Calculated properties

1. Ga5InP6 (P3m1, no. 156): GFN1-xTB (tight binding) (remark: without LO-TO splitting) top optical phonon 366 cm⁻¹
2. Mn5InO7 (P63/mmc): PBE+U volume 13.4 Å³ per atom
3. CuAlCr4S8 (F-43m), at 12 GPa: PBEsol net moment 0.83 μB per atom
4. Fe3NiC (Pm-3m): r²SCAN net moment 1.68 μB per atom
5. Sn2ZnCdO6 (R3, no. 146): HSE06 calculated band gap 2.73 eV
6. ordered InSe0.5S0.5 (Pmn21, no. 31): LDA hole mass (harmonic mean over directions) 0.588 m_e
7. PbFI, sheet, +1.5% biaxial strain in its plane: SevenNet-l3i5 (machine-learned potential) (remark: without LO-TO splitting) top optical phonon 249 cm⁻¹
8. MgGeO3 (Cm): MACE-MPA-0 (machine-learned potential) volume 11.3 Å³ per atom [experiment: MgGeO3 (C2/c): volume 10.88 Å³/atom (293 K, diffraction)]
9. MoNbN2 (P3m1, no. 156): PET-OMat-S (machine-learned potential) (remark: without LO-TO splitting) top optical phonon 623 cm⁻¹
10. WMoTe4 (Pmmn), -0.75% uniaxial strain along [001]: rVV10 lattice constant a 3.604 Å, lattice constant b 14.26 Å, lattice constant c 6.188 Å, density 8.253 g/cm³, mean distance to the nearest neighbour 2.761 Å, shortest distance from Mo to its first shell of neighbours 2.761 Å
11. ordered AlAs0.5Sb0.5 (R3m, no. 160): PBEsol bulk modulus 61 GPa
12. AgCuAl2 (P2/m), -1.2% biaxial strain in the (001) plane: EAM (force field) (remark: doubtful: it relaxed to a cell whose proportions differ from the given one's by over 8%; without LO-TO splitting) top optical phonon 317 cm⁻¹
13. Au2LiP2 (I4/mmm, no. 139): r²SCAN energy of formation -0.12 eV per atom
14. ordered Hf0.25Zr0.75O2 (C2/m, no. 12): PBE0@PBE calculated smallest direct gap 6.399 eV
15. cubic cesium tribromogermanate: AM05 elastic constant C44 10.36 GPa, Poisson's ratio (Hill average) 0.258, longitudinal speed of sound in a polycrystal 3.081 km/s, transverse speed of sound in a polycrystal 1.760 km/s, elastic Debye temperature 180.4 K
16. Al2Se3 (P61): PBEsol volume 24.2 Å³ per atom [experiment: Al2Se3 (Cc): volume 24.63 Å³/atom (diffraction)]
17. 1T-rhodium ditelluride (P-3m1, no. 164): PBEsol lattice constant a 3.908 Å, lattice constant c 5.299 Å, density 8.486 g/cm³, mean distance to the nearest neighbour 2.635 Å, shortest distance from Rh to its first shell of neighbours 2.635 Å, longest distance from Rh to its first shell of neighbours 2.635 Å [experiment: a = 3.92, c = 5.41 Å (CdI2 type, high-temperature), density 8.26 g/cm³ (X-ray density)]
18. AuNi3 (R-3m, no. 166): r²SCAN net moment 0.53 μB per atom [experiment: Ni0.75Au0.25 (alloy, Fm-3m): saturation moment per atom 0.32 μB (quenched solid solution, from saturation magnetisation extrapolated to 0 K)]
19. SnZrPb2O6 (I4/m, no. 87): PBEsol density 8.785 g/cm³, mean distance to the nearest neighbour 2.175 Å, lattice constant a 5.738 Å, lattice constant c 8.272 Å, mean distance from the Pb site to its 8 nearest neighbours 2.749 Å
20. KAgI2 (potassium diiodoargentate(I)) (P-3m1, no. 164): PBEsol (remark: without LO-TO splitting) top optical phonon 133 cm⁻¹
21. Ni3PdGe4 (Pm, no. 6): PBEsol density of states within about 0.2 eV of the Fermi level 0.297 states/eV per atom
22. CrWN2 (P-3m1), +2% uniaxial strain along [0001]: PBE (remark: doubtful) density of states within about 0.2 eV of the Fermi level 0.661 states/eV per atom, mean Fermi velocity 4.639 10⁵ m/s, energy relative to the unstrained cell 7.547 meV/atom, uniaxial stress, positive in tension 13.14 GPa
23. Pd (Im-3m): revPBE calculated band gap 0.00 eV [experiment: Pd (phase not stated): band gap 0 eV (a metal, no gap)]
24. SnBaS3 (P63/mmc, no. 194): MACE-MPA-0 (machine-learned potential) lowest optical phonon at the zone centre (negative if imaginary) -52.44 cm⁻¹
25. V2W2Se3Te5 (P3m1, no. 156), AFM, alternating (0001) planes: PBEsol (remark: doubtful: it includes the strain energy of another functional's geometry) energy relative to the ferromagnetic start 0.02 meV per V atom
26. Cu5MgO6 (P3m1, no. 156): PBE net moment 0.14 μB per atom
27. ordered Mg0.8Zn0.2O (R-3m, no. 166): SevenNet-0 (machine-learned potential) volume 9.8 Å³ per atom
28. Cd2AuAg (Fm-3m): PET-OMAD-S (machine-learned potential) energy of formation -0.14 eV per atom
29. InCu2BiO4 (P2/m, no. 10): PBE bulk modulus 106 GPa
30. ordered Ga0.25Al0.75As (Amm2, no. 38), -1.2% (100) biaxial strain: PBEsol longest distance from As to its first shell of neighbours 2.454 Å, strain normal to the (100) plane 0.778 %
31. Zn2Ta (Fd-3m, no. 227): r2SCAN+SOC (remark: without LO-TO splitting) top optical phonon 338 cm⁻¹
32. CuO (copper monoxide) (P42/mnm, no. 136): BLYP (remark: without LO-TO splitting) top optical phonon 486 cm⁻¹ [experiment: CuO (monoclinic tenorite, C2/c): highest zone-centre phonon 633.5 cm⁻¹ (powder, in situ Raman)]